DFT results

According to r2SCAN, GdRu₄Si₄ (space group P4/nmm, tetragonal) has an average volume per atom of 14.7 Å^3/atom.

According to r2SCAN+rVV10, FeBrF (space group P2₁/c, monoclinic) has an average volume per atom of 19.0 Å^3/atom.

At the PBEsol level, Co₃NiBeB₃ (space group Pmn2₁, orthorhombic) shows an average volume per atom of 7.8 Å^3/atom.

According to r2SCAN+U, NiMnTi₂O₆ (space group P1, triclinic) has an average volume per atom of 10.5 Å^3/atom.

At the r2SCAN level, Ba₂AgNbO₆ (space group Fm3̄m, cubic) shows an average volume per atom of 14.2 Å^3/atom.

At the r2SCAN+rVV10 level, La₂GeI₂ (space group P6₃/mmc, hexagonal) shows an average volume per atom of 37.8 Å^3/atom. When La2GeI2 (P-3m1) is measured, the volume is 37.29 Å³/atom (diffraction).

At the r2SCAN level, RbTlSeO₃ (space group P3̄m1, trigonal) shows an average volume per atom of 21.2 Å^3/atom.

At the r2SCAN level, Pd2Sb (space group P-62m) shows an average volume per atom of 17.4 Å^3/atom.

According to r2SCAN, PbHgF₆ (space group R3̄, rhombohedral) has an average volume per atom of 16.0 Å^3/atom.

At the r2SCAN level, BaZn₂As₂ (space group P3̄m1, trigonal) shows an average volume per atom of 24.1 Å^3/atom. When BaZn2As2 (Pnma) is measured, the volume is 23.19 Å³/atom (diffraction).

At the PBE level, V₃Ir₅ (space group Amm2, orthorhombic) shows an average volume per atom of 14.0 Å^3/atom.

According to r2SCAN+D4, lanthanum sulfobromide (space group P6₃mc, hexagonal) has an average volume per atom of 33.8 Å^3/atom.

At the r2SCAN level, Li2PbGeI6 (space group P-1) shows an average volume per atom of 37.5 Å^3/atom.

At the r2SCAN+rVV10 level, LiBaFeSe₃ (space group C2/m, monoclinic) shows an average volume per atom of 25.1 Å^3/atom.

According to r2SCAN+U, K₄Co₃FeO₈ (space group P1, triclinic) has an average volume per atom of 15.4 Å^3/atom.

According to r2SCAN+rVV10, TlCu₄Se₃ (space group P4/mmm, tetragonal) has an average volume per atom of 18.9 Å^3/atom.

At the r2SCAN level, LuCuO2 (space group R-3m) shows an average volume per atom of 14.5 Å^3/atom.

According to r2SCAN, BaPdTe (space group P6₃/mmc, hexagonal) has an average volume per atom of 29.4 Å^3/atom.

According to r2SCAN, BaLu2O4 (space group Cmcm) has an average volume per atom of 15.0 Å^3/atom.

According to r2SCAN, YbMnGe (space group Pnma, orthorhombic) has an average volume per atom of 20.0 Å^3/atom. As measured, it has a volume of 20.85 Å³/atom (diffraction).

At the r2SCAN+rVV10 level, CoCl₂·2H₂O (space group C2/m, monoclinic) shows an average volume per atom of 11.7 Å^3/atom. Experiment gives it a volume of 12.24 Å³/atom (298 K, diffraction).

According to HSE06, Na₂GeN₂ (space group Ibam, orthorhombic) has an average volume per atom of 13.8 Å^3/atom.

At the r2SCAN+rVV10 level, ordered AuI₀.₅Br₀.₅ (space group P4̄2₁m, tetragonal) shows an average volume per atom of 29.5 Å^3/atom.

According to r2SCAN+rVV10, Bi₂SnTe₄ (space group R3̄m, rhombohedral) has an average volume per atom of 34.1 Å^3/atom.

According to r2SCAN, ZnNiS2 (space group Pc) has an average volume per atom of 18.5 Å^3/atom.

At the HSE06 level, ordered Cs₀.₅Li₀.₅LuO₂ (space group R3̄m, rhombohedral) shows an average volume per atom of 14.6 Å^3/atom.

At the r2SCAN level, LiGd₄O₂N₃ (space group P3m1, trigonal) shows an average volume per atom of 14.8 Å^3/atom.

At the r2SCAN level, Ce3B2N4 (space group Immm) shows an average volume per atom of 12.9 Å^3/atom. When it is measured, the volume is 13.40 Å³/atom (diffraction).

At the r2SCAN+rVV10 level, InAl₂Cl₅F₂ (space group C2/m, monoclinic) shows an average volume per atom of 19.9 Å^3/atom.

According to r2SCAN, Fe₃Ni₄As₄ (space group P4̄3m, cubic) has an average volume per atom of 15.1 Å^3/atom.

According to r2SCAN+D4, β-silver(I) iodide has an average volume per atom of 35.0 Å^3/atom. When it is measured, the volume is 34.03 Å³/atom (diffraction).

At the r2SCAN level, Na₅GdO₄ (space group Pmmn, orthorhombic) shows an average volume per atom of 16.2 Å^3/atom.